DFT results

ordered PbTe0.25S0.75 in Pm-3m | B3LYP (remark: doubtful: it includes the strain energy of another functional's geometry) | mixing enthalpy with respect to Fm-3m PbTe and Fm-3m PbS: 123.2 meV atom⁻¹
VNbC2 in P-6m2 | DFT (r2SCAN) | density of states within about 0.2 eV of the Fermi energy: 0.562 states/eV per atom | ⟨vF⟩: 4.548 10⁵ m/s | Drude plasma energy ħω_p averaged over directions: 5.355 eV | ab-plane unscreened plasma frequency: 4.627 eV | ωp ∥ c: 6.575 eV | directionally averaged resistivity–mean free path product: 8.472 10⁻¹⁶ Ω m²
zincblende AlP in F-43m, +1.6% biaxial strain in the (110) plane | r²SCAN+D3(BJ) | mean atomic volume: 20.8 Å³/atom
ScCuS2 in P3m1 | DFT (PBEsol) | minimum optical phonon frequency ω_min at the Γ point (imaginary modes negative): 107.3 1/cm | lattice thermal conductivity (κxx + κyy + κzz)/3 at 300 K: 5.324 W/m·K | κph(300 K) perpendicular to the c axis: 5.865 W/m·K | lattice contribution to the c-axis thermal conductivity at 300 K: 4.243 W/m·K | isotropic average of the lattice thermal conductivity tensor at 300 K in the absence of isotopic disorder: 5.348 W/m·K
α-Ta2C, at 9 GPa | DFT (r2SCAN) | room-temperature resistivity: 12.6 micro-ohm cm; vs observed: Ta2C (P-3m1) at ambient pressure: resistivity 49 μΩ cm (293 K)
rocksalt ScS, +0.75% uniaxial strain along [110] | DFT (r2SCAN) | room-temperature resistivity: 35.2 micro-ohm cm; vs observed: unstrained ScS (Fm-3m): resistivity 20 μΩ cm (300 K)
LaNi2P2 in I4/mmm, on the lattice of CaNi2P2 | DFT (PBE) | density of states within about 0.2 eV of the Fermi energy: 0.355 states/eV per atom
γ-TiAl in P4/mmm, -3% biaxial strain in the (001) plane | DFT (PBE) | density of states within about 0.2 eV of the Fermi energy: 0.922 states/eV per atom | ⟨vF⟩: 3.761 10⁵ m/s
ordered Mo0.75W0.25 in Fm-3m | DFT (PBEsol) | density: 12.68 g cm⁻³ | average nearest-neighbor distance: 2.717 Å | a: 6.274 Å | mean bond length at the Mo site for 8-fold coordination: 2.717 Å | mean bond length at the W site for 8-fold coordination: 2.717 Å
D022 VAl3 in I4/mmm, +3% biaxial strain in the (001) plane | LAK | ⟨vF⟩: 2.218 10⁵ m/s
B2 RuAl in Pm-3m, -0.75% biaxial strain in the (111) plane | DFT (PBEsol) | e-ph resistivity at 300 K (I ∥ ab): 6.476 micro-ohm cm | phonon-induced electrical resistivity in the c direction at 300 K: 6.633 micro-ohm cm | electron-phonon coupling parameter: 0.364 | mean free path of electrons at 300 K: 9.017 nm; vs observed: unstrained RuAl (Pm-3m): resistivity 14.3 μΩ cm (polycrystal, 300 K, van der Pauw)
HfTaCu2 in P-6m2 | DFT (PBEsol) (remark: without LO-TO splitting) | highest phonon wavenumber at q = 0 (without LO–TO splitting): 204 1/cm